PBE predicts that Cs₂LiScCl₆ (Fm3̄m) (at 4 GPa) has a calculated smallest direct gap of 3.811 eV. MACE-MPA-0 (machine-learned potential) predicts that BaPd₂PAs (P4/mmm) (+2% (001) biaxial strain) has an energy relative to the unstrained cell of 4.064 meV/atom and a mean in-plane stress, positive in tension of 1.472 GPa. PBEsol predicts that BaSrCrO3 (Imm2) (remark: not the ground state) has a net magnetic moment of 0.49 μB/atom. PBE gives IrCo₃ (Cmc2₁) (+1.6% (001) biaxial strain) a longest distance from Co to its first shell of neighbours of 2.656 Å and a strain normal to the (001) plane of -1.072 %. optB86b-vdW gives ordered Sn₀.₆₂₅Ge₀.₃₇₅O (P4mm) (ordered P4mm structure with 50% unlike-atom pairs) (remark: doubtful: it includes the strain energy of another functional's geometry) an energy relative to the Cm order of -2.926 meV/atom. PBE+U predicts that Cu₂V₃BiO₈ (P1̄) has a volume of 12.1 Å³/atom. PBEsol gives PrBi2O4I (P4/mmm) a formation energy of -1.95 eV/atom. PW91 predicts that ScGa₃O₆ (Cm) has a mean electron effective mass of 0.29 m_e. PBEsol gives layered alpha-LiAlO₂ (+0.5% (0001) biaxial strain) an energy relative to the unstrained cell of 0.490 meV/atom and a mean in-plane stress, positive in tension of 2.424 GPa. PBEsol gives TaAl (P4/mmm) (uniaxially strained by +2% along [001]) a lowest optical phonon at the zone centre (negative if imaginary) of 207.0 cm⁻¹. MACE-MPA-0 (machine-learned potential) gives AlB2-type CrB₂ (P6/mmm) (at 4 GPa) a volume of 7.4 Å³/atom. As measured, CrB2 (P6/mmm) at ambient pressure has a volume of 7.82 Å³/atom (diffraction). PBEsol gives CuCd (Pm3̄m) a volume of 15.3 Å³/atom. r²SCAN+rVV10 gives SiC (P3m1) a lattice constant a of 2.734 Å, a lattice constant c of 10.06 Å, a density of 3.067 g/cm³ and a mean distance to the nearest neighbour of 1.801 Å. In the lab, SiC (alpha, wurtzite, P63mc) shows a density of 3.21 g/cm³ (300 K). LDA gives ordered LiTa₀.₅Nb₀.₅O₃ (R3̄) (+2.4% (0001) biaxial strain) a volume of 10.6 Å³/atom. revPBE gives a sheet of ordered BiAsSe₀.₅S₁.₅Te (in the unit cell of Bi₂Sb₂SeS₃Te₂) (remark: doubtful) an electron affinity of 4.98 eV. mBJ predicts that Na₂AgCuO₄ (Amm2) (+1.5% (100) biaxial strain) has a calculated smallest direct gap of 2.324 eV. MACE-MPA-0+D3(BJ) (machine-learned potential) gives Y₄As₂S₃ (P6̄m2) a lowest optical phonon at the zone centre (negative if imaginary) of -43.94 cm⁻¹. PBEsol gives GaP (P6̄m2) a formation energy of 0.06 eV/atom. Measurements on GaP (F-43m) find a formation enthalpy of -101 kJ/mol. GW (G₀W₀@PBEsol) predicts that GaAlPSb (Pmm2) (remark: doubtful: the step to a band edge, which was taken from another method's bands, may not hold here) has a calculated smallest direct gap of 0.884 eV. PBE+D3(BJ) predicts that InS (C2/m) (-1% (001) biaxial strain) has a longest distance from In to its first shell of neighbours of 2.762 Å and a strain normal to the (001) plane of 2.339 %. r²SCAN gives Cd₅Hg₂SeTe₆ (Imm2) a volume of 34.3 Å³/atom. PBEsol gives ordered Sn₀.₅Ge₀.₅ (F4̄3m) (at 6 GPa) (remark: without LO-TO splitting) a highest zone-center phonon frequency of 257 cm-1. PET-OMat-S+D3(BJ) (machine-learned potential) gives A-type La₂O₃ (-1.6% (0001) biaxial strain) an energy relative to the unstrained cell of 6.168 meV/atom and a mean in-plane stress, positive in tension of -3.749 GPa. PBEsol gives anatase-type ZrO2 (I41/amd) (+1% biaxial strain in the (001) plane) a lowest optical phonon at the zone centre (negative if imaginary) of 135.8 cm⁻¹, a mean electronic relative permittivity of 4.488, a long-wavelength refractive index (mean over directions) of 2.118 and a birefringence (extraordinary less ordinary index) of -0.044. In experiments on unstrained ZrO2 (baddeleyite, P21/c), the size of the birefringence is 0.07 (single crystal, at 589 nm). In experiments on unstrained ZrO2 (phase not stated), the electronic permittivity is 4.8 (refractive index squared) and the refractive index is 2.1 (at 633 nm).